Calculated properties

Compound & Symmetry & System & Functional & Remark & Result & measured \\
\hline
beryllium (Be) & P63/mmc, hexagonal & +2.4% strain along [0001], no Poisson relaxation & r²SCAN & - & 300 K lattice-scattering resistivity along c 4.693 μΩ-cm; electron MFP at 300 K 67.01 nm & unstrained Be (P63/mmc): resistivity 4.19 μΩ cm (along c, 293 K, critical evaluation of published data) \\
TaWMoC2 & R3m, rhombohedral & - & PET-MAD-S 1.6 (machine-learned potential) & - & atomic volume 12.0 A^3/atom & - \\
Sc3AlN4 & I4/mmm, tetragonal & -0.5% equibiaxial strain in (001) & GGA-PBEsol & doubtful: the gap is so narrow that the bands may be inverted & average electron effective mass 0.20 m₀ & - \\
AuCuIn & F-43m, cubic & - & GGA-PBE & without LO-TO splitting & highest phonon wavenumber at q = 0 (without LO–TO splitting) 157 1/cm & - \\
zinc silicon nitride (ZnSiN2) & R3m, rhombohedral & - & HSE06@PBE & - & calculated band gap 2.17 eV & - \\
calcium nitride chloride (Ca2NCl) & R-3m, rhombohedral & - & PET-OMAD-S (machine-learned potential) & without LO-TO splitting & highest phonon wavenumber at q = 0 (without LO–TO splitting) 425 1/cm & - \\
MgSiS3 & R-3, rhombohedral & - & PET-OMAD-S (machine-learned potential) & - & GH 44.20 GPa; Hill-averaged Young's modulus 113.0 GPa; elastic stiffness coefficient c11 159.1 GPa; elastic stiffness coefficient c12 63.00 GPa; elastic stiffness coefficient c13 47.46 GPa; elastic stiffness coefficient c33 134.8 GPa & - \\
CaZn2Sb2 & P-3m1 & +2% biaxial strain in the (0001) plane & r²SCAN & - & strain perpendicular to the (0001) plane -1.361 % & - \\
galena (PbS) & Fm-3m & at 2 GPa & PET-OMAD-S (machine-learned potential) & - & atomic volume 24.8 A^3/atom & PbS (Fm-3m) at ambient pressure: volume 26.06 Å³/atom (250 K, diffraction) \\
WRu2Al & Fm-3m, cubic & - & DFT-LDA & - & atomic volume 13.7 A^3/atom & - \\
TiSnS4 & I-4, tetragonal & - & GLLB-SC & - & average electron effective mass 0.65 m₀ & - \\
BeZnS2 & P3m1, trigonal & +1.5% equibiaxial strain in (0001) & GGA-PBEsol & - & bulk modulus 79 GPa & - \\
K2CuBr4 & P4/mmm & - & GGA-PBEsol & doubtful & near-Fermi-level density of states (DOS, window half-width ≈ 0.2 eV) 0.362 states/eV per atom; maximum local spin moment 0.241 Bohr magnetons; νH 0.248 & - \\
CsRb3H4 & Pm-3m, cubic & - & PBE+D4 & - & atomic volume 28.0 A^3/atom & - \\
GaAl2P2Sb & P3m1, trigonal & - & PET-OMat-S (machine-learned potential) & - & formation energy -0.38 eV/atom & - \\
zinc-blende BeSe & F-43m & at 4 GPa & DFT-LDA & - & GH 59.21 GPa; Hill-averaged Young's modulus 148.1 GPa; elastic stiffness coefficient c11 154.2 GPa; elastic stiffness coefficient c12 71.37 GPa; elastic stiffness coefficient c44 75.28 GPa & - \\
Ta2AgAl5 & P4/mmm, tetragonal & constrained to the Ta2CuAl5 lattice & r²SCAN & - & near-Fermi-level density of states (DOS, window half-width ≈ 0.2 eV) 0.481 states/eV per atom & - \\
Pb3Se2Te & P-3m1 & - & WC & - & calculated min. direct gap 0.332 eV & - \\
HfVMoC2 & R3m, rhombohedral & - & GGA-PBEsol & - & bulk modulus 240 GPa & - \\
CaGaC & P4/nmm & - & DFT-LDA & - & calculated band gap 0.00 eV & - \\
YSc2GaN4 & Cmmm, orthorhombic & - & PET-OMAD-S+D3(BJ) (machine-learned potential) & - & formation energy -1.62 eV/atom & - \\
NbIr & Pmma, orthorhombic & - & GGA-PBEsol & without LO-TO splitting & highest phonon wavenumber at q = 0 (without LO–TO splitting) 220 1/cm & - \\
rock-salt cesium fluoride & Fm-3m, cubic & - & HSE06@PBE & - & calculated band gap 7.49 eV & band gap 9.8 eV (NaCl structure) \\
wurtzite boron phosphide & - & 3 GPa & GGA-PBEsol & without LO-TO splitting & highest phonon wavenumber at q = 0 (without LO–TO splitting) 821 1/cm & BP (zinc blende, F-43m) at ambient pressure: highest zone-centre phonon 794 cm⁻¹ (300 K, Raman scattering) \\
LiMgAgSn & F-43m, cubic & - & GGA-PBEsol & - & bulk modulus 59 GPa & - \\
Ca3PCl3 & Pm-3m, cubic & +3% equibiaxial strain in (001), other strain components zero & DFT-LDA & - & E(ε) − E(0) 16.29 meV atom⁻¹; mean biaxial stress (tension positive) 3.236 GPa & - \\
gallium(III) nitride (GaN) & - & - & GGA-PBEsol & without LO-TO splitting & highest phonon wavenumber at q = 0 (without LO–TO splitting) 677 1/cm & highest zone-centre phonon 692 cm⁻¹ (300 K, inelastic x-ray scattering) \\
α-germanium monotelluride & - & +1.5% equibiaxial strain in (0001) & r²SCAN & - & unit cell dimension a 4.250 Å; c 10.85 Å; mass density 5.880 g/cm³; ⟨dNN⟩ 2.838 Å; shortest Ge nearest-neighbour distance 2.838 Å; distance from germanium to the furthest atom in its first coordination sphere 3.289 Å & unstrained GeTe (R3m): a = 4.163 Å (powder X-ray diffraction); unstrained GeTe (rhombohedral, low-temperature, R3m): density 6.2 g/cm³ (experimental density) \\
fluorite CdF2 & Fm-3m & +0.75% biaxial strain in the (001) plane & GGA-PBEsol & - & mass density 6.370 g/cm³; ⟨dNN⟩ 2.335 Å; shortest Cd nearest-neighbour distance 2.335 Å; distance from cadmium to the furthest atom in its first coordination sphere 2.335 Å; strain perpendicular to the (001) plane -0.580 % & unstrained CdF2 (Fm-3m): density 6.33 g/cm³ (298 K) \\
cubic rubidium hexabromotellurate & - & - & HSE06@PBE & - & calculated min. direct gap 2.825 eV & - \\
aluminum nitride (AlN) & - & +1.5% strain applied along the [1-100] axis & HSE06@PBE & - & calculated min. direct gap 5.415 eV & unstrained AlN (adamantine, P63mc): band gap 6.2 eV (300 K) \\
alpha-cristobalite SiO2 & P41212 & at 6 GPa & GGA-PBEsol & - & elastic stiffness coefficient c33 69.20 GPa; elastic stiffness coefficient c44 70.53 GPa; νH 0.151; aggregate compressional wave velocity VP 5.839 km s⁻¹; transverse sound velocity vt of the polycrystalline aggregate 3.744 km s⁻¹; elastic Debye temperature θD 542.3 K & SiO2 (P41212) at ambient pressure: C33 42.4 GPa (single crystal, Brillouin scattering); SiO2 (P43212) at ambient pressure: C44 67.2 GPa (Brillouin scattering); SiO2 (amorphous) at ambient pressure: transverse speed of sound 3.75 km/s (approximate); SiO2 (amorphous, fused quartz) at ambient pressure: longitudinal speed of sound 5.96 km/s (isotropic glass); SiO2 (low cristobalite, P41212) at ambient pressure: Poisson's ratio -0.166; SiO2 (α-cristobalite, P41212) at ambient pressure: Debye temperature 475 K (calorimetric, low-temperature limit, approximate) \\